Simulation summary

r2SCANh run on ZnAl2O4 spinel in Fd-3m finished: calculated band gap = 5.8 eV
r2SCAN+D3 run on Gd3Ga5O12 garnet finished: calculated band gap = 4.1 eV [experiment: band gap 5.66 eV (single crystal, spectroscopic ellipsometry and transmittance)]
B3LYP run on MnGeO3 in Pbca finished: calculated band gap = 3.0 eV
r2SCANh run on FeOCl in Pmmn, at the r2SCAN+U+rVV10 geometry finished: calculated band gap = 2.5 eV [experiment: band gap 1.9 eV]
r²SCAN run on NaYbP2S6 in P-1 finished: calculated band gap = 0.0 eV
LC-ωPBE run on NaCl-type BaS, geometry: r2SCAN-rVV10 finished: calculated band gap = 7.9 eV [experiment: band gap 3.78 eV]
PBEsol-1/2 run on RhSb3 in Im-3, on the r2SCAN structure finished: calculated band gap = 0.0 eV
r2SCAN+rVV10, corrected for spin-orbit coupling run on K3Cu3Th2S7 in Cmcm finished: calculated band gap = 1.6 eV [experiment: optical gap 2.49 eV (at an unstated temperature, by optical spectroscopy)]